Calculated properties

1. MgCr(CO3)2 (space group P-1): r2SCAN+U+rVV10 D_calc 3.39 g cm⁻³, energy above the convex hull of competing phases 75 meV atom⁻¹
2. Sn2ScO3F (space group Cm): r2SCAN meta-GGA D_calc 4.82 g cm⁻³, energy above the convex hull of competing phases 130 meV atom⁻¹, cohesion energy 5.27 eV/atom
3. VNbO5 (space group Pnma): the RPA on two polymorphs RPA correction to the energy relative to the starting structure 0.0 meV atom⁻¹, E_RPA − E_RPA(start) 0.0 meV atom⁻¹, reduction in the energy above the starting structure due to the RPA correction 0.0 meV atom⁻¹
4. cubic ZrBaO3(210) slab: r2SCAN meta-GGA E_surf 1.4 J m-2
5. In7Si2 (space group Cmcm): r2SCAN meta-GGA atomic volume 25 A^3/atom
6. AlPO4 (space group I-4): r2SCAN meta-GGA atomic volume 13 A^3/atom [lab value: AlPO4 (P3221): volume 12.88 Å³/atom (298 K, diffraction)]
7. MnTa2C (space group P63/mmc): r2SCAN meta-GGA D_calc 12.26 g cm⁻³, energy above the convex hull of competing phases 179 meV atom⁻¹, cohesion energy 7.03 eV/atom, density of states at the Fermi energy 0.63 per eV per atom
8. MoCu2Te5 (space group P1): r2SCAN+rVV10 atomic volume 27 A^3/atom